crystal  space group  system  theory  remark  result  observed
MgTiPt2  Fm-3m  wavelength: 633, thickness: 10  PBEsol, for the best-conducting or the mean polarisation  above a zero of ε1 at 1.96 eV that is too damped to count  lowest plasmon energy (best-conducting or mean polarization) 15.70 eV  -
monoclinic CsLiWO$_{4}$  Cc  -  r2SCAN meta-GGA  -  E$_{form}$ -2.42 eV per atom  -
tetragonal MgHg$_{2}$  I4/mmm  -  anisotropic Eliashberg theory in PBEsol  -  critical temperature within the anisotropic Migdal–Eliashberg formalism 0.4 K  superconducting temperature = 4 K (tI6 (MoSi2))
anticotunnite Li$_{2}$S  -  -  r2SCAN meta-GGA  without LO-TO splitting  highest-frequency Γ mode without LO–TO splitting 469 cm⁻¹  Li2S (Fm-3m): highest zone-centre phonon = 373 cm⁻¹ (powder, Raman spectroscopy)